{"formula": "orthorhombic ordered W₀.₇₅Mo₀.₂₅", "sg": "Cmmm", "xc": "PBEsol", "a-axis lattice constant [Å]": 3.149, "unit cell dimension b [Å]": 4.462, "unit cell dimension c [Å]": 8.885, "density [g/cc]": 17.23, "⟨dNN⟩ [Å]": 2.720, "shortest nearest-neighbor distance [Å]": 2.717}
{"formula": "cubic Fe₄N (tetrairon nitride)", "sg": "Pm3̄m", "case": "oxygen incorporated on the nitrogen sublattice, 12.5% O substitution", "xc": "PBEsol", "a-axis lattice constant [Å]": 3.728, "average distance from the impurity site to the 6 nearest atoms [Å]": 1.889, "relative change in mean atomic volume [%]": 2.308}
{"formula": "orthorhombic AuCuSb", "sg": "Pmm2", "xc": "PBEsol", "a-axis lattice constant [Å]": 4.051, "unit cell dimension b [Å]": 4.210, "unit cell dimension c [Å]": 6.441, "density [g/cc]": 11.55, "⟨dNN⟩ [Å]": 2.669, "shortest nearest-neighbor distance [Å]": 2.622}
{"formula": "hexagonal Rb₃Cr₂Cl₉", "sg": "P6₃/mmc", "case": "selenium incorporated on the chlorine sublattice (4-fold site), 1 out of 18", "xc": "r2SCAN", "a-axis lattice constant [Å]": 7.061, "unit cell dimension c [Å]": 17.83, "average distance from the impurity site to the 2 nearest atoms [Å]": 2.453, "relative change in mean atomic volume [%]": 1.044}
{"formula": "huebnerite manganese tungstate", "xc": "PBEsol", "a-axis lattice constant [Å]": 4.733, "unit cell dimension b [Å]": 5.712, "unit cell dimension c [Å]": 4.983, "density [g/cc]": 7.465, "⟨dNN⟩ [Å]": 1.897, "conventional-cell β [°]": 91.16, "experimental value": "a = 4.824, b = 5.75, c = 4.99 Å (on the paper's own axes), density = 7 g/cm³ (huebnerite)"}
{"formula": "tetragonal La₃InN", "sg": "P4/mmm", "case": "bismuth incorporated on the indium sublattice, 16.7% Bi doping, -1.2% biaxial strain in the (001) plane", "xc": "PBEsol", "a-axis lattice constant [Å]": 5.003, "unit cell dimension c [Å]": 5.093, "average distance from the impurity site to the 12 nearest atoms [Å]": 3.565, "relative change in mean atomic volume [%]": -0.039}
{"formula": "hexagonal ZrSiC₂", "sg": "P6₃mc", "xc": "PBEsol", "a-axis lattice constant [Å]": 3.357, "unit cell dimension c [Å]": 10.83}
{"formula": "monoclinic ordered Ta₀.₅Nb₀.₅P", "sg": "Cm", "xc": "PBEsol", "a-axis lattice constant [Å]": 11.77, "unit cell dimension b [Å]": 3.310, "unit cell dimension c [Å]": 6.637, "density [g/cc]": 8.990, "⟨dNN⟩ [Å]": 2.515, "conventional-cell β [°]": 106.4}
{"formula": "PbTiO3", "sg": "Pmm2", "case": "under +0.75% of biaxial strain in the (100) plane", "xc": "PBEsol", "a-axis lattice constant [Å]": 3.848, "unit cell dimension b [Å]": 3.903, "unit cell dimension c [Å]": 4.241}
{"formula": "monoclinic ordered Ta₀.₂₅Nb₀.₇₅P", "sg": "C2", "case": "titanium incorporated on the niobium sublattice (site 2 of 2), 1 out of 12", "xc": "PBEsol", "a-axis lattice constant [Å]": 4.689, "unit cell dimension b [Å]": 11.28, "unit cell dimension c [Å]": 4.685, "average distance from the impurity site to the 6 nearest atoms [Å]": 2.498, "relative change in mean atomic volume [%]": -0.202}
{"formula": "orthorhombic Cr₂O₅ (dichromium pentoxide)", "sg": "Pmmn", "xc": "rev-vdW-DF2", "remark": "doubtful", "a-axis lattice constant [Å]": 3.551, "unit cell dimension b [Å]": 11.05, "unit cell dimension c [Å]": 4.558, "density [g/cc]": 3.417, "⟨dNN⟩ [Å]": 1.683, "average interlayer spacing [Å]": 4.558}
{"formula": "trigonal TiMo₃C₂N₂", "sg": "P3̄m1", "xc": "r2SCAN", "a-axis lattice constant [Å]": 2.901, "unit cell dimension c [Å]": 11.22}